{"formula": "Zr3Ge3N8", "sg": "R3", "xc": "HSE06@PBE", "calculated bandgap [eV]": 3.34}
{"formula": "corundum V2O3", "sg": "R-3c, rhombohedral", "case": "-3% biaxial strain in the (10-10) plane, other dimensions held", "xc": "PBEsol", "calculated bandgap [eV]": 0.00, "measured": "unstrained V2O3 (monoclinic, antiferromagnetic insulator, C2/c): band gap 0.75 eV (single crystal, optical conductivity)"}
{"formula": "CuFeP", "sg": "P-62m", "case": "at 4 GPa", "xc": "PBE", "calculated bandgap [eV]": 0.00}
{"formula": "cubic perovskite PbSnO3", "sg": "Pm-3m", "xc": "HSE06", "calculated bandgap [eV]": 2.20, "measured": "PbSnO3 (Fd-3m): band gap 2.8 eV (powder, UV-vis diffuse reflectance)"}
{"formula": "Mg3ZnO4", "sg": "P4/mmm", "xc": "GW (G₀W₀@PBE)", "calculated bandgap [eV]": 4.63}
{"formula": "W3MoS2Se6", "sg": "Pm, monoclinic", "case": "-1.5% uniaxial strain along [010]", "xc": "LDA", "calculated bandgap [eV]": 0.78}
{"formula": "lithium tantalum niobium oxide Li2TaNbO6", "sg": "R3, rhombohedral", "xc": "LDA", "calculated bandgap [eV]": 3.48}
{"formula": "GeBi3SbTe7", "sg": "P3m1, trigonal", "xc": "LDA", "calculated bandgap [eV]": 0.31}
{"formula": "gallium nitride GaN", "case": "at 8 GPa", "xc": "GW (G₀W₀@PBE)", "calculated bandgap [eV]": 3.25, "measured": "GaN (wurtzite, P63mc) at ambient pressure: band gap 3.44 eV (300 K)"}
{"formula": "strontium hafnium titanium oxide Sr3HfTiO7", "sg": "I4mm, tetragonal", "xc": "PBEsol", "calculated bandgap [eV]": 1.84}
{"formula": "lead chloride PbCl2", "sg": "Fm-3m, cubic", "xc": "GW (G₀W₀@PBE)", "calculated bandgap [eV]": 4.77, "measured": "PbCl2 (orthorhombic, Pnma): band gap 4.86 eV (5 K, from n=1 and n=2 excitons, assumed hydrogenic, exciton series)"}
{"formula": "tantalum niobium phosphide Ta2NbP3", "sg": "P-62m, hexagonal", "xc": "rSCAN", "calculated bandgap [eV]": 0.00}
{"formula": "cristobalite-type AlPO4", "sg": "I-4, tetragonal", "xc": "GW (G₀W₀@PBE)", "calculated bandgap [eV]": 8.86, "measured": "AlPO4 (phase not stated): optical gap 8.1 eV"}
{"formula": "Co-Cu compound CoCu", "sg": "P63/mmc, hexagonal", "xc": "r²SCAN", "calculated bandgap [eV]": 0.00}
{"formula": "B3Al2Sb5", "sg": "I-4m2, tetragonal", "case": "+1% biaxial strain in the (001) plane", "xc": "PBEsol", "remark": "doubtful: the gap is so narrow that the bands may be crossed or inverted", "calculated bandgap [eV]": 0.05}
{"formula": "eta-AuSn4", "sg": "Ccce, orthorhombic", "case": "+1% biaxial strain in the (001) plane, other dimensions held", "xc": "WC", "calculated bandgap [eV]": 0.00}